B2Na2O6RbSc (P-3m1, no. 164)
functional: BEEF-vdW
atomic volume: 14.9 Å^3/atom

Ga2Mg4NaTl (I4/mcm, no. 140)
functional: r2SCAN meta-GGA
atomic volume: 22.3 Å^3/atom

F6SnZn (R-3, no. 148)
functional: r2SCAN meta-GGA
atomic volume: 13.3 Å^3/atom
measured: volume 13.55 Å³/atom (diffraction)

nitratine (NNaO3) (R-3c, no. 167)
functional: r2SCAN meta-GGA
atomic volume: 12.2 Å^3/atom
measured: volume 12.69 Å³/atom (diffraction)

KSrHg2 (Fm-3m)
functional: r2SCAN meta-GGA
atomic volume: 32.5 Å^3/atom

K2MnBr2F4 (C2/m)
functional: r²SCAN+U
atomic volume: 21.3 Å^3/atom

ReZn4 (I4/m)
functional: DFT (PBEsol)
atomic volume: 13.8 Å^3/atom

Cu3KNa2Sb2 (R-3m, no. 166)
functional: r2SCAN meta-GGA
atomic volume: 23.9 Å^3/atom